WMo2 [C2/m], (010) surface, 8.9 Å film by vdW-DF2 (remark: doubtful: it includes the strain energy of another functional's geometry) → specific surface energy 2.54 J/m²
1T-TiSe₂, neutral selenium vacancy, supercell size: 27 atoms by PBE+D3(BJ) → average outward breathing displacement of the defect's nearest neighbours 0.268 angstrom, largest displacement magnitude among host-lattice atoms 0.270 angstrom
AlCu [P-6m2], (11-20) surface, 8.3 Å film by GGA-PBE → mean density of states in a window of roughly ±0.2 eV centred on E_F 0.362 states/eV per atom
K2WO4 [C2/m] by GGA-PBEsol → volume 18.2 Å3/atom [measured: volume = 18.36 Å³/atom (diffraction)]
Ta₃Ge₅Si [C2], hafnium substitutional on tantalum (next to 7 Ge and 3 Si), on 1 of 9 sublattice sites by r2SCAN meta-GGA → substitution energy -0.69 eV
(001)-oriented Mn₂CoO₃ surface [Immm], 4.5 Å thick film by GGA-PBE → mean density of states in a window of roughly ±0.2 eV centred on E_F 0.706 states/eV per atom, spin polarization near E_F -30.39 %, maximum local spin moment 4.522 μB
MgPbO₂ [P4mm], freestanding sheet, 1L by r²SCAN+rVV10 (remark: doubtful) → EA 1.56 eV
(112̄0)-oriented Ti₂Co₃Al₃ surface [R3m], 5.5 Å thick film by GGA-PBEsol → workfunction 3.95 eV